Within rVV10, tetraindium tritelluride (In4Te3) (R-3m) is found to have a V/N of 32.4 Å3/atom. In experiments on In4Te3 (Pnnm), the volume is 31.62 Å³/atom (diffraction).
Within PET-OMAD-S (machine-learned potential), Mg2ZnO3 (P-3m1) (+2% [0001] uniaxial strain) is found to have a ΔE vs. the undeformed cell of 3.536 meV per atom and a uniaxial tensile stress (negative in compression) of 5.945 GPa.
Within GGA-PBEsol, Mn6In2CN (P4/mmm) (-1% biaxial strain in the (001) plane) (remark: doubtful) is found to have a ΔE vs. the undeformed cell of 3.888 meV per atom.
Within r2SCAN meta-GGA, a sheet of HfTiS2Se2 is found to have a computed min. direct gap of 0.393 eV.
ZrSn2S6 (C2/m) (biaxial ε∥ = -1.5%, (001) plane) was studied in GLLB-SC, where its CBM effective mass equals 0.77 m_e.
Within GGA-PBEsol, RuCuGa6 (P-6m2) is found to have a V/N of 15.6 Å3/atom.
Within PBEsol0, ordered Cd0.75Zn0.25S (P-43m) (at p = 4.5 GPa) is found to have a computed band gap Eg of 3.01 eV.
Within r2SCAN meta-GGA, Hf2GeSiO8 (I-4m2) is found to have a direction-averaged hole mass mh (harmonic mean) of 2.618 m_e.
Within HSEsol, 2H-copper(I) gallium oxide (P6_3/mmc) is found to have a computed min. direct gap of 3.792 eV. Experiment gives CuGaO2 (Pna21) a band gap of 1.47 eV (powder, diffuse reflectance absorption edge).
SnZnSeTe (P3m1) was studied in GGA-PBE (remark: without LO-TO splitting), where its highest-frequency Γ mode without LO–TO splitting equals 220 1/cm.
ordered Sn0.5Si0.5C (P-4m2) (+1.6% [100] uniaxial strain) was studied in GGA-PBE, where its cell parameter along the c axis equals 4.728 Å, its volumetric mass density equals 5.328 g/cm³, its avg. NN distance rNN equals 2.002 Å, its minimum first-shell distance around Si equals 1.943 Å, its longest Si–neighbour distance in the first coordination sphere equals 1.959 Å and its average transverse strain equals -0.303 %.
Within r2SCAN meta-GGA, half-Heusler TaFeSb (F-43m) is found to have a lowest q = 0 optical phonon frequency ν_opt (minus sign if imaginary) of 181.7 1/cm.
FePtNi2 (Pmma) was studied in RPBE (remark: doubtful: it includes the strain energy of another functional's geometry), where its formation enthalpy equals -0.14 eV atom⁻¹.
Within PET-OMat-S (machine-learned potential), Pb2CGe (P3m1) is found to have a VRH shear modulus G of 13.89 GPa, a Young's modulus (Voigt–Reuss–Hill average) of 37.79 GPa, a C11 of 57.96 GPa, a C12 of 34.88 GPa, a C13 of 38.61 GPa and a C33 of 68.71 GPa.
ZrAlC2 (P4/mmm) was studied in r2SCAN meta-GGA, where its K0 equals 197 GPa.
Within GGA-PBEsol, CoNi7Si3Ge (Pm) (+2.4% uniaxial strain along [001], other dimensions held) is found to have a DOS near EF (about ±0.4 eV) of 0.457 states/eV per atom, a ΔE vs. the undeformed cell of 6.326 meV per atom and a uniaxial tensile stress (negative in compression) of 7.555 GPa.